Simulation summary

Q: What does DFT-LDA give for BIn$_{3}$Sb$_{4}$ (#215) (remark: without LO-TO splitting)?
A: The maximum zone-center phonon frequency (no LO-TO splitting) is 451 cm-1.

Q: What does PET-OMAD-S (machine-learned potential) give for NiBe (Pm-3m) (remark: without LO-TO splitting)?
A: The maximum zone-center phonon frequency (no LO-TO splitting) is 495 cm-1.

Q: What does PET-MAD-S 1.6 (machine-learned potential) give for Al$_{2}$AsGaSb$_{2}$ (#119) (remark: without LO-TO splitting)?
A: The maximum zone-center phonon frequency (no LO-TO splitting) is 350 cm-1.

In experiments on MgO4S (Pnma), the highest zone-centre phonon is 1256 cm⁻¹ (powder, Raman spectroscopy).
Q: What does DFT (PBEsol) give for MgO$_{4}$S (#82) (remark: without LO-TO splitting)?
A: The maximum zone-center phonon frequency (no LO-TO splitting) is 1111 cm-1.

Task: estimate the DFT (PBEsol) result for half-Heusler HfNiSi (at 2 GPa) (remark: without LO-TO splitting).
Answer: maximum zone-center phonon frequency (no LO-TO splitting) 317 cm-1

Q: What does DFT (PBEsol) give for In2GaP2As (I-4m2) (remark: without LO-TO splitting)?
A: The maximum zone-center phonon frequency (no LO-TO splitting) is 327 cm-1.

Experimentally, ClLi (Fm-3m) has a highest zone-centre phonon of 201 cm⁻¹ (film, far-infrared transmission).
Task: estimate the PET-OMAD-S (machine-learned potential) result for rock-salt ClLi (remark: without LO-TO splitting).
Answer: maximum zone-center phonon frequency (no LO-TO splitting) 198 cm-1

Q: What does PET-OMAD-S (machine-learned potential) give for rock-salt SbSn (#225) (remark: without LO-TO splitting)?
A: The maximum zone-center phonon frequency (no LO-TO splitting) is 83 cm-1.